Simulation summary

With MACE-MPA-0 (machine-learned potential), we obtain for BS₃Sc in I-4m2, no. 119 a volume of 17.6 A^3/atom.

Calculations on Cs₄I₁₂PbSn₃ in I4/m, no. 87 with PET-MAD-S 1.6 (machine-learned potential) yield a volume of 47.9 A^3/atom.

With DFT (PBE), we obtain for Fe₃NiPt₂ in C2/m, no. 12 a volume of 13.3 A^3/atom.

With DFT (PBE), we obtain for Li3PSe2S2 in Fmm2 a volume of 21.7 A^3/atom.

With DFT (PBEsol), we obtain for O₂Ti in Pnma, no. 62 a volume of 16.5 A^3/atom. In experiments on O2Ti (P42/mnm), the volume is 10.39 Å³/atom (diffraction).

Calculations on Mg₃SSe₂ in P3m1, no. 156 with MACE-MPA-0+D3(BJ) (machine-learned potential) yield a volume of 24.9 A^3/atom.

Calculations on CoPd in P-3m1, no. 164 with PET-OMat-S (machine-learned potential) yield a volume of 13.3 A^3/atom.

Calculations on ordered Hf₀.₅Zr₀.₅O₂ in I4₁/a, no. 88 with revPBE yield a volume of 11.7 A^3/atom.

Calculations on NaO₃Ta in R-3, no. 148 with DFT (PBE) yield a volume of 13.4 A^3/atom. In the lab, NaO3Ta (Pnma) shows a volume of 12.54 Å³/atom (diffraction).

With optB88-vdW, we obtain for Bi3SbS2Te3Se in Cm a volume of 31.9 A^3/atom.

Calculations on AgTi₂ in I4/mmm, no. 139 with EAM (force field) yield a volume of 17.9 A^3/atom.

Calculations on TaNb3N4 in Imm2 with PET-MAD-S 1.6 (machine-learned potential) yield a volume of 10.7 A^3/atom.